* cesium rhodium palladium telluride Cs6RhPd23Te12 (space group #8): r²SCAN formation enthalpy -0.48 eV per atom
* BiAlO3 (space group Pcca): r²SCAN ε_∞ (polaron model input) 4.37, static relative permittivity ε_s entering the polaron model 25.5, average LO phonon energy 46 meV
* PdZn2 intermetallic (space group #70), (001) surface plane, slab: large: RPBE DFT (RPBE) adsorption energy for H* 0.09 eV, ΔE_ads(CO) at the RPBE level -0.66 eV, DFT-RPBE adsorption energy of atomic hydrogen minus that of CO 0.74 eV
* cesium palladium phosphide CsPd2P4 (space group #139), (211) surface plane: r²SCAN work function Φ 3.90 eV
* Hg7In2Se8S2 (space group #81): r2SCAN+rVV10 magnetic moment per atom 0.00 Bohr magnetons per atom
* ZrRuSb (space group F-43m), (111) surface: r²SCAN surface energy γ 1.43 J m⁻²
* Si3As2H6 (space group I213), (110) surface: r²SCAN (remark: may be polar) surface energy γ 0.32 J m⁻²
* titanium iron cobalt germanide Ti2FeCo3Ge2 (space group #224), (211) surface plane: r²SCAN surface energy γ 2.36 J m⁻²
* Tl3Sc5O12 (space group R3), temperature: 1600: PET-MAD, by classical dynamics average coefficient of linear thermal expansion between 300 K and 1600 K from MD simulations using a universal machine-learning potential 12.1 ×10⁻⁶ K⁻¹
* Al2CS (space group #122): r²SCAN theoretical E_g^dir 2.07 eV
* molybdenum nitride Mo2N (space group #194), (0001) surface plane: r²SCAN surface energy γ 2.55 J m⁻²
* Al2(TeO3)3(11-22) slab (space group #176): r2SCAN+rVV10 surface energy γ 0.52 J m⁻²
* CaF2 (space group Pnma), (001) surface: r2SCAN+rVV10 surface energy γ 0.83 J m⁻²; vs experiment: CaF2 (phase not stated): surface energy 0.45 J/m² (78 K)
* magnesium cadmium beryllium telluride Mg2CdBe2Te5 (space group #9): r2SCAN+rVV10 volume per atom 28.7 Å³/atom
* BaCaCdGa2GeO8 (space group P3): a hybrid's calculation of manganese's light (HSE06 ΔSCF on r2SCAN+U's structure, scaled to measurement) luminescence energy of divalent manganese 2.25 eV
* Co2Rh intermetallic (space group #139), (103) surface plane: r²SCAN work function Φ 4.83 eV
* KBa2Y(CN2)4 (space group #89): an estimate of Ce³⁺'s light (PBEsol ΔSCF and a learned potential's force constants) estimated Stokes shift of the Ce³⁺ emission 0.39 eV, estimated FWHM of each of the two Ce³⁺ emission bands at room temperature 263 meV
* Ta3Ga2C2 (space group P63/mmc): r²SCAN B_0 196 GPa
* GaAl3N4 (space group Pmn21), (010) surface: r2SCAN+rVV10 surface energy γ 2.38 J m⁻²
* magnesium cadmium sulfide Mg3Cd2S5 (space group #119): r²SCAN volumetric mass density 3.21 g/cm³, energy above the convex hull of competing phases 20 meV per atom, energy of cohesion 3.51 eV per atom
* Na2Co5O10 (space group P-1): r2SCAN+U+rVV10 maximum local magnetic moment 1.04 Bohr magnetons, spontaneous magnetization 0.00 T, energy by which FM order is favored over the best competing order -17.5 meV per magnetic atom
* molybdenum nitride Mo13N24 (space group #12), (001) surface plane: r2SCAN+rVV10 surface energy γ 2.52 J m⁻²
* RbHf4B2BiSe2 (space group P63/mmc): r2SCAN+rVV10 shear modulus μ 63 GPa, Young's modulus 155 GPa
* hexagonal SrNiO3 (space group #194): r²SCAN formation enthalpy -1.94 eV per atom
* Sr3Nb4O12 (space group Pmma): r²SCAN magnetic moment per atom 0.00 Bohr magnetons per atom
* NbMoSb3Se2S2 (space group #2): r2SCAN+D4 formation enthalpy -0.62 eV per atom
* copper tungsten oxide Cu2WO4 (space group #60): r²SCAN magnetic moment per atom 0.00 Bohr magnetons per atom
* Cu2HgSnSe2S2(100) slab (space group #5): r²SCAN surface energy γ 0.30 J m⁻²
* Y3ZrPt12 (space group P4/mmm), (114) surface: r²SCAN work function Φ 4.53 eV
* La3Ge2Si (space group #63): r²SCAN volume per atom 26.6 Å³/atom
* HgGa2Se2S2 (space group #115): r2SCAN+rVV10 formation enthalpy -0.47 eV per atom
* PdSO4 (space group #15): r²SCAN formation enthalpy -1.06 eV per atom